compound	symmetry	system	method	remark	result	expt.
tetragonal InAl2N2Sb	I-4m2	-	PBEsol	-	lowest zone-center optical phonon frequency (negative if imaginary) 79.29 cm⁻¹	-
c-BN	-	-	PBEsol on HSE06 bands + SOC	-	spherically averaged electron mobility μ_n (300 K) 1144 cm²/Vs; one-third of the trace of the hole mobility tensor at 300 K 341.8 cm²/Vs	electron mobility = 200 cm²/(V s) (zincblende, n-type, highest achieved, donor density 6e16 cm-3), hole mobility = 500 cm²/(V s) (cubic, 300 K)
rock-salt TiN	-	uniaxial strain ε = -3.6% along [110]	SevenNet-0 (machine-learned potential)	without LO-TO splitting	highest-frequency Γ mode without LO–TO splitting 545 cm⁻¹	-
cubic Au	Fm-3m	-	MACE-MPA-0 (machine-learned potential)	-	longitudinal sound velocity v_l (polycrystalline) 2.985 km/s; v_t (polycrystal) 1.038 km/s; Debye temperature from elastic constants 133.8 K	longitudinal speed of sound = 3.24 km/s (approximate), transverse speed of sound = 1.2 km/s (approximate), Debye temperature = 165 K (compiled low-temperature limit)
rock-salt PbTe	Fm-3m	-	PBEsol	-	Hill-averaged Poisson ratio 0.249; longitudinal sound velocity v_l (polycrystalline) 3.124 km/s; v_t (polycrystal) 1.806 km/s; Debye temperature from elastic constants 185.3 K	Poisson's ratio = 0.28 (300 K, from measured sound speeds, ultrasonic pulse-echo), longitudinal speed of sound = 2807 m/s, transverse speed of sound = 1600 m/s (NaCl type), Debye temperature = 127 K (NaCl type, 298 K, diffraction, X-ray Debye-Waller factors)
cubic Ba4Se3O	Pm-3m	-	PBE	doubtful: the cell and its end members may not have kept one structure	energy of mixing ΔE_mix (reference states: BaO and BaSe, both in space group Fm-3m) 187.9 meV atom⁻¹	-
LiCu2Al	Fm-3m	-	LDA	-	volume 11.9 Å³/atom	-
orthorhombic SrPd2As2	Fmmm	-	PBE	-	density of states within about 0.4 eV of the Fermi energy 0.417 states/eV per atom	-
SrSi2	P6/mmm	-	PBE	-	elastic tensor component C44 38.22 GPa	-
TiHfCN	P4/mmm	-	r²SCAN	-	elastic tensor component C13 112.1 GPa; elastic tensor component C33 541.9 GPa; elastic tensor component C44 184.5 GPa; direction-averaged Drude plasma frequency 6.006 eV; in-plane Drude plasma frequency 5.973 eV; c-axis Drude plasma frequency 6.072 eV	-
SrPb	Cmcm	-	LDA	doubtful	Fermi-surface average of v_F 4.327 10⁵ m/s	-
rock-salt LaS	-	-	PBEsol	-	density of states within about 0.2 eV of the Fermi energy 0.558 states/eV per atom; Fermi-surface average of v_F 7.068 10⁵ m/s; shear modulus (VRH average) 43.45 GPa; E_Hill 112.3 GPa; elastic tensor component C11 221.1 GPa; elastic tensor component C12 24.61 GPa	-
tetragonal KAuF4	I4/mcm	-	PET-OMAD-S (machine-learned potential)	-	volume 17.2 Å³/atom	volume = 17.01 Å³/atom (diffraction)
cubic SrF2	Fm-3m	-2.4% biaxial strain in the (001) plane, other dimensions held	PBEsol	-	E_strained − E_unstrained 11.93 meV atom⁻¹; avg. in-plane stress (+ = tension) -4.643 GPa	-
antifluorite Na2Te	-	uniaxial strain ε = -0.8% along [110]	PBEsol	-	volume 31.5 Å³/atom	unstrained Na2Te (Fm-3m): volume = 32.60 Å³/atom (diffraction)
antifluorite Rb2S	Fm-3m	-	PBEsol	-	volume 37.2 Å³/atom	volume = 37.31 Å³/atom (diffraction)